Computed values

crystal; symmetry; functional; remark; calculated bandgap energy [eV]; measured
CuCrSe2; R3m; r²SCAN+rVV10; -; 0.37; -
w-BAs; -; evGW0; -; 2.02; BAs (zincblende, F-43m): band gap = 1.82 eV
WAs2Te2; P3m1; HSE06; -; 1.09; -
ErCsO2; No. 61; HSE06; 4f levels left out; 4.79; -
SnZrTe3; No. 12; HSE06; -; 0.83; -
NaAsSe2; No. 9; DD-r²SCANH with spin-orbit coupling; -; 1.98; NaAsSe2 (Pc): band gap = 1.75 eV (powder, optical absorption edge)
Sr2SiO4; No. 62; r2SCAN; -; 4.10; -
ZnBi3PbLi3Cl16; No. 3; r²SCAN+rVV10; -; 3.48; -
Sc2CuAsSe2; No. 160; HSE06; -; 0.58; -
reidite (ZrSiO4); I41/a; HSE06; -; 5.98; ZrSiO4 (body-centred tetragonal, I41/amd): band gap = 6.5 eV (approximate)
PKU-5 (Al4B6O15); -; HSE06; -; 7.77; -
Pt2PdNi3O9; No. 147; r²SCAN+U; -; 1.45; -
ZnSiSb2; I-42d; HSE06; -; 1.18; -
LiBTe2; No. 122; G0W0 with spin-orbit coupling; -; 2.15; -
GeNbCl5F3; P-1; HSE06; -; 2.93; -
Mg4HgCd2ZnSb16; P1; r²SCAN+rVV10; -; 0.47; -